- cubic KMnF$_3$: r2SCAN0 (remark: in its own antiferromagnetic order) magnetic moment per atom 0.00 μ_B/atom
- spinel Co$_3$S$_4$: GGA-PBEsol magnetic moment per atom 0.00 μ_B/atom
- Heusler Ru$_2$MnSi: BEEF-vdW (remark: in its own antiferromagnetic order) magnetic moment per atom 0.00 μ_B/atom
- LiMnPO$_4$ (Pnma): PBE0 (remark: in its own antiferromagnetic order) magnetic moment per atom 0.00 μ_B/atom
- Ru$_2$MnGe (Fm$\bar{3}$m): vdW-DF-cx (remark: in its own antiferromagnetic order) magnetic moment per atom 0.00 μ_B/atom
- Mn3Sn (P63/mmc): rVV10 (remark: in its own antiferromagnetic order) magnetic moment per atom 0.00 μ_B/atom
- rock-salt CoO (Fm-3m): optB88-vdW (remark: in its own antiferromagnetic order) magnetic moment per atom 0.00 μ_B/atom
- GdSi (Pnma): PBE+D3 (remark: in its own antiferromagnetic order) magnetic moment per atom 0.00 μ_B/atom [experimental value: saturation moment per atom 3.65 μB (single crystal, in a saturating field, 4.2 K, pulsed-field magnetization up to 40 T)]
- Ti$_3$GeC$_2$ (P6$_3$/mmc): vdW-DF3-opt2 magnetic moment per atom 0.00 μ_B/atom
- Heusler Rh2MnSn (Fm-3m): r2SCAN0 magnetic moment per atom 1.28 μ_B/atom [experimental value: saturation moment per atom 0.775 μB (Heusler, 5 K)]
- cubic Laves phase ZrCr$_2$: HSE (remark: in its own antiferromagnetic order) magnetic moment per atom 0.00 μ_B/atom